formula; space group; system; functional; remark; result; expt.
FeSeS; P2/m; 1 + 1 superlattice; PET-OMat-S (machine-learned potential); -; K0 126 GPa; -
tetragonal CdZn2Se3; I-4m2; -; PET-OMAD-S (machine-learned potential); -; "C44 30.96 GPa; νH 0.326; longitudinal sound speed in the polycrystalline material 3.994 km/s; vt (polycrystal) 2.027 km/s; Debye temperature from elastic constants 234.0 K"; -
rock-salt ScAs; Fm-3m; at 5 GPa; PET-OMAD-S (machine-learned potential); -; "GH 55.51 GPa; Young's modulus (Voigt–Reuss–Hill average) 141.1 GPa; C11 250.0 GPa; C12 29.01 GPa; C44 33.66 GPa; νH 0.271"; -
hexagonal MgBe7; P-6m2; -; PET-OMAD-S (machine-learned potential); -; atomic volume 9.6 Å^3/atom; -
perovskite potassium trifluoromagnesate; Pm-3m; -; PET-OMAD-S (machine-learned potential); -; atomic volume 12.7 Å^3/atom; volume = 12.70 Å³/atom (diffraction)
tetragonal caesium superoxide; -; +3% biaxial strain in (110), no Poisson relaxation; PBEsol; -; "density of electronic states g(E) within roughly 0.2 eV on either side of the Fermi level 2.191 states/eV per atom; mean Fermi velocity ⟨vF⟩ 0.893 10⁵ m/s; Drude ħω_p (rms average over x, y and z) 1.748 eV; directionally averaged resistivity–mean free path product 14.65 10⁻¹⁶ Ω m²; E(ε) − E(0) 7.322 meV/atom; mean biaxial stress (tension positive) 1.423 GPa"; -
akimotoite (magnesium metasilicate); -; P = 6 GPa; PBEsol; doubtful; mh* (harmonic average over directions) 2.118 m_e; -
rhombohedral ordered In0.5Al0.5Sb; R3m; -; PBEsol; -; atomic volume 31.9 Å^3/atom; -
Cd2STe; P-4m2; +1.5% biaxial strain in the (001) plane, other dimensions held; r²SCAN; -; computed minimum direct energy gap 0.933 eV; -
hexagonal Nb3VN4; P-6m2; -; AM05; -; density of electronic states g(E) within roughly 0.2 eV on either side of the Fermi level 0.269 states/eV per atom; -
tetragonal BeCuS2; P-4m2; -; r²SCAN; -; E_form -0.71 eV/atom; -
wurtzite CdS; P63mc; -; GW (G0W0 from PBE); -; computed minimum direct energy gap 2.039 eV; band gap = 2.42 eV
tetragonal YGaN2; P-4m2; -; PBEsol; -; "unit-cell parameter a 3.459 Å; lattice constant c 4.832 Å; ρ_calc 5.360 g cm⁻³; average nearest-neighbour interatomic distance 2.065 Å; min. Ga–1NN distance 2.016 Å; longest Ga bond length in the first coordination shell 2.016 Å"; -
tetragonal ordered Ta0.75Nb0.25C; I4/mmm; -; PBEsol; -; K0 340 GPa; -
cubic Ni3RhAl4; Im-3m; -; PET-OMAD-S (machine-learned potential); -; atomic volume 12.2 Å^3/atom; -
fcc calcium metal; -; -; PBEsol; -; resistivity ρ at 300 K 9.7 μΩ cm; resistivity = 3.6 μΩ cm (fcc, 295 K)
NbRh; P63/mmc; -; r²SCAN+SOC; -; E_form -0.12 eV/atom; -
Zr2MoN; P63/mmc; -; PBEsol; -; atomic volume 15.5 Å^3/atom; -
rhombohedral potassium iododichloride; R-3m; -; r²SCAN; -; electron band mass 1.09 m_e; -
B1 caesium fluoride; -; P = 2 GPa; PET-OMAD-S (machine-learned potential); -; "GH 12.25 GPa; Young's modulus (Voigt–Reuss–Hill average) 32.92 GPa; C11 68.66 GPa; C12 18.21 GPa; C44 7.21 GPa; νH 0.343"; "CsF (Fm-3m) at ambient pressure: C11 = 50.8 GPa (300 K), Poisson's ratio = 0.318 (Voigt-Reuss-Hill average of Haussühl's measured elastic constants); CsF (NaCl structure, Fm-3m) at ambient pressure: shear modulus = 9.61 GPa (polycrystal, 298 K, Voigt-Reuss-Hill average of single-crystal constants, from single-crystal elastic constants), Young's modulus = 25.41 GPa (polycrystal, 298 K, Voigt-Reuss-Hill average of single-crystal constants, from single-crystal elastic constants), C12 = 13.8 GPa; CsF (rocksalt, Fm-3m) at ambient pressure: C44 = 8 GPa (298 K, room-temperature data)"
cubic ordered AuAl1.5Ga0.5; Pn-3m; -; PET-OMAD-S (machine-learned potential); -; "vt (polycrystal) 1.859 km/s; Debye temperature from elastic constants 237.2 K"; -
tetragonal GaAl2P2As; I-4m2; -; BLYP+D3; -; lowest Γ-point phonon frequency excluding acoustic modes (imaginary reported as negative) 100.1 cm⁻¹; -
FeSi-type PtAl; -; P = 5 GPa; PBEsol; -; "unit-cell parameter a 4.831 Å; ρ_calc 13.09 g cm⁻³; average nearest-neighbour interatomic distance 2.578 Å; min. Pt–1NN distance 2.578 Å; longest Pt bond length in the first coordination shell 2.592 Å; relative change in volume ΔV/V0 -2.306 %"; "PtAl (FeSi type, P213) at ambient pressure: a = 4.863 Å (powder XRD with LaB6 standard); PtAl (P213) at ambient pressure: density = 12.8 g/cm³ (X-ray)"
tetragonal ordered Ga0.5In0.5N; I-42d; -; PET-OMat-S (machine-learned potential); -; E_form -0.22 eV/atom; -
rock-salt NaF; Fm-3m; -2% uniaxial strain along [110]; PBEsol; -; atomic volume 12.3 Å^3/atom; unstrained NaF (Fm-3m): volume = 12.44 Å³/atom (303 K, diffraction)
face-centered cubic gold; -; biaxially strained by +3% in the (110) plane; PBEsol; -; computed band gap 0.00 eV; unstrained Au (Fm-3m): band gap = 0 eV (a metal, no gap)
cubic cadmium(II) telluride; -; biaxially strained by +1.5% in the (001) plane; PBE+D3(BJ); -; electron band mass 0.06 m_e; unstrained CdTe (F-43m): electron mass = 0.11 m_e (density-of-states)
rhombohedral LiO3Br; R3m; -; PBE+D3; -; E_form -0.52 eV/atom; LiO3Br (phase not stated): formation enthalpy = -356.4 kJ/mol (single crystal, 298 K)
ZnO; F-43m; +3% biaxial strain in the (111) plane; RPBE; -; atomic volume 13.3 Å^3/atom; unstrained ZnO (P63mc): volume = 11.90 Å³/atom (293 K, diffraction)
cubic lithium fluoride; Fm-3m; -; PBE; -; computed band gap 8.90 eV; band gap = 13.7 eV (single crystal, direct)
rhombohedral InBP2; R-3m; -; r²SCAN; -; computed band gap 0.00 eV; -
zinc blende ZnSe; F-43m; P = 1 GPa; mBJ; -; mh* (harmonic average over directions) 0.396 m_e; ZnSe (F-43m) at ambient pressure: hole mass = 0.6 m_e (density-of-states)